Computed values

## MoSSe, two-dimensional (2D) nanosheet, strained +2% along both in-plane axes
PET-OMAD-S (machine-learned potential) results
remark: without LO-TO splitting
highest zone-center phonon frequency: 413 cm⁻¹

## WMo in Cmme, +2% biaxial strain in the (010) plane, other dimensions held
GGA-PBE results
remark: without LO-TO splitting
highest zone-center phonon frequency: 223 cm⁻¹

## anatase TiO2 in I41/amd, +2% uniaxial strain along [001]
LDA results
remark: without LO-TO splitting
highest zone-center phonon frequency: 652 cm⁻¹
experimental value: unstrained TiO2 (anatase, I41/amd): highest zone-centre phonon = 639 cm⁻¹ (powder, Raman)

## tetragonal Cl₆Cs₂GeSn in P4/mmm
MACE-MPA-0 (machine-learned potential) results
remark: without LO-TO splitting
highest zone-center phonon frequency: 260 cm⁻¹

## tetragonal AsIn₂Sb in P-4m2, under an applied pressure of 4.5 GPa
GGA-PBE results
remark: without LO-TO splitting
highest zone-center phonon frequency: 214 cm⁻¹

## hexagonal AlCu in P6₃/mmc, in the unit cell of SnCu
GGA-PBE results
remark: without LO-TO splitting
highest zone-center phonon frequency: 201 cm⁻¹

## orthorhombic CCu₃Se in Pmmm
SevenNet-l3i5 (machine-learned potential) results
remark: without LO-TO splitting
highest zone-center phonon frequency: 634 cm⁻¹

## SeTe₃W₂, two-dimensional (2D) nanosheet, in-plane uniaxial ε = +3%, ⊥ shortest lattice translation
Stillinger-Weber (force field) results
remark: without LO-TO splitting
highest zone-center phonon frequency: 321 cm⁻¹

## cubic HgTe in F-43m, uniaxial strain ∥ [001]: +2.4%, transverse dimensions constant
revPBE+D3(BJ) results
remark: without LO-TO splitting
highest zone-center phonon frequency: 111 cm⁻¹
experimental value: HgTe (zinc blende, F-43m): highest zone-centre phonon = 116 cm⁻¹ (film, 1.5 K, resonant Raman scattering)

## P-AuBr, uniaxial strain ∥ [100]: +2%, transverse dimensions constant
PBE+D3(BJ) results
remark: without LO-TO splitting
highest zone-center phonon frequency: 239 cm⁻¹

## orthorhombic Si₄Ti₃Zr in Pmm2
PET-OMat-S (machine-learned potential) results
remark: without LO-TO splitting
highest zone-center phonon frequency: 386 cm⁻¹

## trigonal AsB₂Sb in P3m1
GGA-PBE results
remark: without LO-TO splitting
highest zone-center phonon frequency: 651 cm⁻¹

## SiS2 in P3121
PET-OMat-S+D3(BJ) (machine-learned potential) results
remark: without LO-TO splitting
highest zone-center phonon frequency: 540 cm⁻¹
experimental value: SiS2 (bulk chain structure of edge-sharing tetrahedra, Ibam): highest zone-centre phonon = 630 cm⁻¹ (Raman)

## CeLaFe4 in F-43m
PET-OMat-S (machine-learned potential) results
remark: without LO-TO splitting
highest zone-center phonon frequency: 207 cm⁻¹

## trigonal CGa₂S in P3m1
PET-OMAD-S (machine-learned potential) results
remark: without LO-TO splitting
highest zone-center phonon frequency: 615 cm⁻¹

## wurtzite ZnO in P63mc
PBEsol+D3(BJ) results
remark: without LO-TO splitting
highest zone-center phonon frequency: 545 cm⁻¹
experimental value: highest zone-centre phonon = 552 cm⁻¹ (the silent B1 mode, at 10 K, by inelastic neutron scattering, on a single crystal)

## trigonal Ge₅Si in P3m1
PET-OMat-S (machine-learned potential) results
remark: without LO-TO splitting
highest zone-center phonon frequency: 379 cm⁻¹

## monoclinic Ge₃O₈Sn in P2, +2% axial strain in the [001] direction
GGA-PBEsol results
remark: without LO-TO splitting
highest zone-center phonon frequency: 761 cm⁻¹

## CrAl3 in Pm-3m, on the lattice of CrIr3
r²SCAN results
remark: without LO-TO splitting
highest zone-center phonon frequency: 402 cm⁻¹

## SnWO5 in Pm
GGA-PBEsol results
remark: without LO-TO splitting
highest zone-center phonon frequency: 876 cm⁻¹

## tetragonal NaNdO₂ in I4₁/amd, in the unit cell of NaGdO₂
GGA-PBE results
remark: without LO-TO splitting
highest zone-center phonon frequency: 497 cm⁻¹

## FeNi2 in I4/mmm
MEAM (force field) results
remark: without LO-TO splitting
highest zone-center phonon frequency: 281 cm⁻¹

## CsCl-type LaAg in Pm-3m
r2SCAN+rVV10 results
remark: without LO-TO splitting
highest zone-center phonon frequency: 101 cm⁻¹

## rock-salt NSc in Fm-3m
GGA-PBE results
remark: without LO-TO splitting
highest zone-center phonon frequency: 283 cm⁻¹
experimental value: NSc (Fm-3m): highest zone-centre phonon = 340.7 cm⁻¹ (film, spectroscopic ellipsometry)

## corderoite (Cl₂Hg₃S₂), under an applied pressure of 4 GPa
GGA-PBE results
remark: without LO-TO splitting
highest zone-center phonon frequency: 308 cm⁻¹

## rhombohedral S₈Sn₃Ti in R-3m
MACE-MPA-0 (machine-learned potential) results
remark: without LO-TO splitting
highest zone-center phonon frequency: 320 cm⁻¹

## cubic CdSe in F-43m, under an applied pressure of 2 GPa
GGA-PBEsol results
remark: without LO-TO splitting
highest zone-center phonon frequency: 178 cm⁻¹
experimental value: CdSe (zincblende, F-43m) at ambient pressure: zone-centre TO phonon = 169 cm⁻¹ (300 K)

## monoclinic CGeSi₁₀ in Cm, shear strain of +1.12% between the [010] and [001] directions
GFN1-xTB (tight binding) results
remark: without LO-TO splitting
highest zone-center phonon frequency: 603 cm⁻¹

## monoclinic Ge₅P₈Si in Pm
SevenNet-0 (machine-learned potential) results
remark: without LO-TO splitting
highest zone-center phonon frequency: 458 cm⁻¹

## rhombohedral LaO₂Rb in R-3m, under an applied pressure of 10 GPa
GGA-PBEsol results
remark: without LO-TO splitting
highest zone-center phonon frequency: 518 cm⁻¹

## tetragonal LiO in P4₂/mmc
MACE-MPA-0 (machine-learned potential) results
remark: without LO-TO splitting
highest zone-center phonon frequency: 620 cm⁻¹
experimental value: LiO (P63/mmc): highest zone-centre phonon = 790 cm⁻¹ (powder, Raman)

## tetragonal CaHf₂O₆Sr in I-42m
GGA-PBE results
remark: without LO-TO splitting
highest zone-center phonon frequency: 801 cm⁻¹